Formula; Space group; Case; Method; Remark; Cell volume per atom [A^3/atom]; observed
MnSb; Cmcm; -; PBEsol; -; 18.8; MnSb (P63/mmc): volume = 21.57 Å³/atom (diffraction)
CdSc2HfO6; P-6m2; -; r2SCAN; -; 13.3; -
anti-K2NiF4-type Ca4As2O; -; -; r2SCAN; -; 22.7; -
BiSbTe3; C2/m; -; rev-vdW-DF2; -; 33.2; -
Sr2NiPtO6; P-3m1; -; CHGNet 0.3.0+D3(BJ) (machine-learned potential); -; 12.9; -
Au2Cu2SnBi; Cmcm; -; PBEsol; -; 18.7; -
L10 PtV; -; -; PBEsol; -; 13.8; volume = 14.08 Å³/atom (diffraction)
Ti2Ta2Nb2C3; C2/m; -; r2SCAN; -; 13.7; -
Sb6WO12; R-3; -; PET-OMat-S (machine-learned potential); -; 17.6; -
Mg3MoN4; Pmn21; -; PBEsol; -; 12.7; -
La2Cu2O5; Pbam; -0.8% biaxial strain in the (100) plane; PET-MAD-S 1.6 (machine-learned potential); -; 12.1; unstrained La2Cu2O5 (Pbam): volume = 12.52 Å³/atom (296 K, diffraction)
La3Zr3Pd8; R3; -; HSE06; -; 20.7; -
ScSbY2O6; R3; -; PBEsol; -; 13.5; -
Cd2MgS2Se; Imm2; -; r2SCAN; -; 25.6; -
Ag4InBi; F-43m; -; r2SCAN; -; 20.9; -
C6H22Br4N2Sn; P-1; at 2 GPa; rVV10; -; 10.3; -
Hf4CN3; Cmmm; -; PET-MAD-S 1.6 (machine-learned potential); -; 11.9; -
KAg3CdC6N6; P312; +1% biaxial strain in the (0001) plane; MACE-MPA-0 (machine-learned potential); doubtful: it relaxed to a cell whose proportions differ from the given one's by over 8%; 21.9; -
CoNi2Ge; P4/mmm; -; PBEsol; -; 10.9; -
Hf5TaAg2; P-4m2; +1.2% uniaxial strain along [001]; HSE06; -; 20.4; -
Zr6In2N; P4/mmm; +0.5% uniaxial strain along [110]; PBEsol; -; 19.5; -
K2MgCl2I2; I4/mmm; at 2 GPa; r2SCAN; -; 29.5; -
C18H4I4N4S4; P-1; at 2 GPa; r²SCAN+D3(BJ); -; 14.2; -
L10 FePt; P4/mmm; at 4 GPa; OFR2; -; 13.3; FePt (P4/mmm) at ambient pressure: volume = 13.80 Å³/atom (diffraction)